Calculations on orthorhombic tin(II) sulfide (space group Pnma, no. 62) (-1.5% axial strain in the [010] direction) with PET-MAD-S 1.6 (machine-learned potential) (remark: without LO-TO splitting) yield a maximum zone-center phonon frequency (no LO-TO splitting) of 278 cm⁻¹.

Calculations on La₄PAsBiSb (space group P2/m, no. 10) with DFT (r2SCAN) (remark: without LO-TO splitting) yield a maximum zone-center phonon frequency (no LO-TO splitting) of 204 cm⁻¹.

With PET-OMat-S (machine-learned potential), we obtain for the Mn-Al-Sn compound MnAlSn (space group I4mm, no. 107) (remark: without LO-TO splitting) a maximum zone-center phonon frequency (no LO-TO splitting) of 345 cm⁻¹.

With DFT (PBEsol), we obtain for Pb₅Au₂O₈ (lead gold oxide) (space group I4/mmm, no. 139) (remark: without LO-TO splitting) a maximum zone-center phonon frequency (no LO-TO splitting) of 532 cm⁻¹.

With DFT (PBEsol), we obtain for Sc₃Sb₂Se (space group Immm, no. 71) (remark: without LO-TO splitting) a maximum zone-center phonon frequency (no LO-TO splitting) of 250 cm⁻¹.

Calculations on Ba3NP (space group P63/mmc) with DFT (PBEsol) (remark: without LO-TO splitting) yield a maximum zone-center phonon frequency (no LO-TO splitting) of 470 cm⁻¹.

With PET-OMat-S+D3(BJ) (machine-learned potential), we obtain for AuAlS₂ (gold aluminum sulfide) (space group P3m1, no. 156) (remark: without LO-TO splitting) a maximum zone-center phonon frequency (no LO-TO splitting) of 456 cm⁻¹.

With MEAM (force field), we obtain for Fe3Al (space group Fm-3m) (+3.6% biaxial strain in the (111) plane, other dimensions held) (remark: without LO-TO splitting) a maximum zone-center phonon frequency (no LO-TO splitting) of 334 cm⁻¹.

Calculations on Mn₃Si₂Al (space group Cmmm, no. 65) (fixed Mn₃Ga₂Al cell) with hybrid DFT (HSE06) (remark: doubtful; without LO-TO splitting) yield a maximum zone-center phonon frequency (no LO-TO splitting) of 259 cm⁻¹.

With DFT (r2SCAN), we obtain for Ca₂LaS₃ (calcium lanthanum sulfide) (space group P-3m1, no. 164) (remark: without LO-TO splitting) a maximum zone-center phonon frequency (no LO-TO splitting) of 303 cm⁻¹.

Calculations on Na₂CsNbO₄ (sodium cesium niobium oxide) (space group I-42m, no. 121) with BLYP+D3(BJ) (remark: without LO-TO splitting) yield a maximum zone-center phonon frequency (no LO-TO splitting) of 786 cm⁻¹.

Calculations on YTl₂BiSeS₃ (space group Pm, no. 6) with DFT (PBEsol) (remark: without LO-TO splitting) yield a maximum zone-center phonon frequency (no LO-TO splitting) of 245 cm⁻¹.

Calculations on Ti4CuZn (space group P4/mmm) with DFT (PBEsol) (remark: without LO-TO splitting) yield a maximum zone-center phonon frequency (no LO-TO splitting) of 288 cm⁻¹.

With DFT (r2SCAN), we obtain for SrSnN2 (space group I-42d) (remark: without LO-TO splitting) a maximum zone-center phonon frequency (no LO-TO splitting) of 675 cm⁻¹.

With hybrid DFT (HSE06), we obtain for the Ca-Sc-Ni compound CaSc₂Ni₃ (space group P4/mmm, no. 123) (remark: without LO-TO splitting) a maximum zone-center phonon frequency (no LO-TO splitting) of 248 cm⁻¹.

Calculations on Nb3MoCo2 (space group Fmm2) with DFT (PBEsol) (remark: without LO-TO splitting) yield a maximum zone-center phonon frequency (no LO-TO splitting) of 334 cm⁻¹.

With hybrid DFT (HSE06), we obtain for the Hf-Cu-In compound Hf₂CuIn (space group P4/mmm, no. 123) (remark: without LO-TO splitting) a maximum zone-center phonon frequency (no LO-TO splitting) of 151 cm⁻¹.

Calculations on BaScSe2F (space group P4/mmm) with DFT (PBEsol) (remark: without LO-TO splitting) yield a maximum zone-center phonon frequency (no LO-TO splitting) of 369 cm⁻¹.

Experiment gives unstrained PbSe (Fm-3m) a zone-centre TO phonon of 44 cm⁻¹ (300 K). Calculations on rock-salt PbSe (space group Fm-3m) (-2.4% biaxial strain in the (110) plane) with DFT (r2SCAN) (remark: without LO-TO splitting) yield a maximum zone-center phonon frequency (no LO-TO splitting) of 67 cm⁻¹.

With SevenNet-l3i5 (machine-learned potential), we obtain for Mg₂GaSi (magnesium gallium silicide) (space group Amm2, no. 38) (remark: without LO-TO splitting) a maximum zone-center phonon frequency (no LO-TO splitting) of 288 cm⁻¹.

With DFT (r2SCAN), we obtain for Ba2Au4ZnGaIn2 (space group C222) (+2% biaxial strain in the (001) plane, other dimensions held) (remark: without LO-TO splitting) a maximum zone-center phonon frequency (no LO-TO splitting) of 141 cm⁻¹.

With PET-MAD-S 1.6+D3(BJ) (machine-learned potential), we obtain for BeHg7SSe7 (space group P3m1) (remark: without LO-TO splitting) a maximum zone-center phonon frequency (no LO-TO splitting) of 530 cm⁻¹.

When Si0.5Ge0.5 (diamond-type random alloy, Fd-3m) is measured, the highest zone-centre phonon is 490 cm⁻¹ (film, 300 K, Raman scattering). Calculations on SiGe (space group Cm) (at 3 GPa) with DFT (r2SCAN) (remark: without LO-TO splitting) yield a maximum zone-center phonon frequency (no LO-TO splitting) of 502 cm⁻¹.

Calculations on the Nb-Ni compound NbNi₅ (space group F-43m, no. 216) (4 GPa) with hybrid DFT (HSE06) (remark: without LO-TO splitting) yield a maximum zone-center phonon frequency (no LO-TO splitting) of 465 cm⁻¹.